DFT results

Q: What does r2SCAN give for KCaCrF$_6$ (P321, No. 150)?
A: The maximum site-projected spin moment is 2.870 Bohr magnetons.

Task: estimate the r2SCAN result for Ga2AlAs3 (Imm2) (+1.5% biaxial strain in the (001) plane).
Answer: E$_{strain}$ 3.803 meV per atom and mean in-plane stress σ$_∥$ (positive = tensile) 1.749 GPa

Q: What does PBE give for Sr$_2$TiSnO$_6$ (I4/m, No. 87) (under biaxial strain of +2.4% in the (001) plane)?
A: The electron effective mass is 0.59 m₀.

Task: estimate the PBE result for rhombohedral BaTiO$_3$ ([0001] axis strained uniaxially by -0.5%).
Answer: mean transverse strain ε$_{trans}$ 0.044 %

Task: estimate the PBE result for La$_2$PbS$_4$ (I$\bar{4}$2d, No. 122) ([110] axis strained uniaxially by -3%) (remark: doubtful).
Answer: electron effective mass 0.54 m₀

Q: What does PBE give for In$_4$PAs$_2$Sb (R3m, No. 160) (under biaxial strain of -2.25% in the (0001) plane)?
A: The E$_{strain}$ is 9.991 meV per atom and the mean in-plane stress σ$_∥$ (positive = tensile) is -2.405 GPa.

Q: What does r2SCAN give for Pd$_4$Au$_3$Ag$_2$In$_3$ (P$\bar{3}$m1, No. 164) (external pressure of 3 GPa)?
A: The volume is 17 Å^3/atom.

Task: estimate the PBEsol result for La3Ni4Si4 (Immm) (+1% biaxial strain in the (001) plane, other dimensions held).
Answer: DOS near E$_F$ (about ±0.4 eV) 0.801 states/eV per atom, E$_{strain}$ 2.403 meV per atom and mean in-plane stress σ$_∥$ (positive = tensile) 2.323 GPa

Q: What does PET-OMat-S (machine-learned potential) give for Li2CrCoP2 (P-4m2)?
A: The lowest zone-center optical phonon frequency (negative if imaginary) is 192.4 1/cm.

Q: What does PBE give for K$_2$TaNbO$_6$ (P4/mmm, No. 123)?
A: The volume is 13 Å^3/atom.

Task: estimate the PBE0@PBE result for MoSSe (P$\bar{6}$m2, No. 187) ([0001] axis strained uniaxially by +0.5%).
Answer: calculated band gap 1.9 eV
As measured, MoSSe (P3m1) has a band gap of 1.96 eV (film, 1 layer, 13 K, scanning tunnelling spectroscopy).

Q: What does PBE give for Na$_2$H$_2$SbCl (Pm, No. 6) (external pressure of 3 GPa)?
A: The volume is 19 Å^3/atom.

Task: estimate the PBEsol result for PbHfSi2O8 (Imm2).
Answer: volume 11 Å^3/atom

Q: What does HSE06 give for FeZn$_5$O$_6$ (Cm, No. 8)?
A: The magnetic moment is 0.3 Bohr magnetons per atom.

Q: What does r2SCAN give for Co2Au2In3Al3 (Pm) (-1.2% biaxial strain in the (001) plane) (remark: doubtful)?
A: The DOS near E$_F$ (about ±0.2 eV) is 0.328 states/eV per atom.

Q: What does MACE-MPA-0 (machine-learned potential) give for YSc$_2$Al$_2$P$_5$ (R3m, No. 160) (remark: without LO-TO splitting)?
A: The highest Γ-point phonon frequency is 327 1/cm.

Task: estimate the PW91 result for ordered Zr$_{0.5}$Ti$_{0.5}$O$_2$ (P2$_1$, No. 4) (remark: doubtful: it includes the strain energy of another functional's geometry).
Answer: formation energy -3.3 eV atom⁻¹
In the lab, ZrTiO4 (Pbcn) shows a formation enthalpy of -2024.1 kJ/mol (298 K).

Task: estimate the PBEsol result for In$_4$GaPAs$_4$ (R3m, No. 160) (ε = +2.4% along [0001], all other strain components zero).
Answer: calculated band gap 0.0 eV

Task: estimate the PBE result for alpha-Si3N4 (P31c) (+2.4% biaxial strain in the (11-20) plane).
Answer: cell parameter a 7.922 Å, c 5.796 Å, mass density 3.017 g/cm3, nearest-neighbor distance averaged over all atoms 1.755 Å, shortest bond length from Si to its first coordination sphere 1.746 Å and largest Si–ligand distance in the first coordination shell 1.788 Å
In experiments on unstrained Si3N4 (hexagonal, P31c), a = 7.748, c = 5.618 Å (298 K, hexagonal form with the longer c axis). In experiments on unstrained Si3N4 (α, P31c), the density is 3.2 g/cm³ (300 K).

Task: estimate the r2SCAN result for La$_2$TiRuO$_6$ (P4/mmm, No. 123) (external pressure of 8 GPa).
Answer: cell parameter a 3.928 Å, c 7.692 Å, mass density 7.315 g/cm3, nearest-neighbor distance averaged over all atoms 2.078 Å, shortest bond length from Ti to its first coordination sphere 1.869 Å and largest Ti–ligand distance in the first coordination shell 1.964 Å

Q: What does revPBE give for TiWC$_2$ (P4/mmm, No. 123)?
A: The formation energy is -0.5 eV atom⁻¹.

Task: estimate the MACE-MPA-0 (machine-learned potential) result for AgGaSeTe (P4mm).
Answer: lowest zone-center optical phonon frequency (negative if imaginary) -54.73 1/cm

Q: What does PBEsol give for MoMn (Cmmm, No. 65) ([100] axis strained uniaxially by +1%)?
A: The cell parameter a is 3.101 Å, the unit cell dimension b is 4.219 Å, the c is 4.050 Å, the mass density is 9.457 g/cm3, the nearest-neighbor distance averaged over all atoms is 2.550 Å and the shortest bond length from Mn to its first coordination sphere is 2.550 Å.

Task: estimate the PBE+D3(BJ) result for ordered Ge$_{0.75}$Sn$_{0.25}$ (P3m1, No. 156).
Answer: volume 26 Å^3/atom